First-principles data

Calculations on CsCaP (P4/nmm) with LDA yield a cell volume per atom of 32.0 Å³/atom. Experimentally, RhV (P4/mmm) has a volume of 13.58 Å³/atom (diffraction). With GGA-PBEsol, we obtain for RhV (P2/m) a cell volume per atom of 13.2 Å³/atom.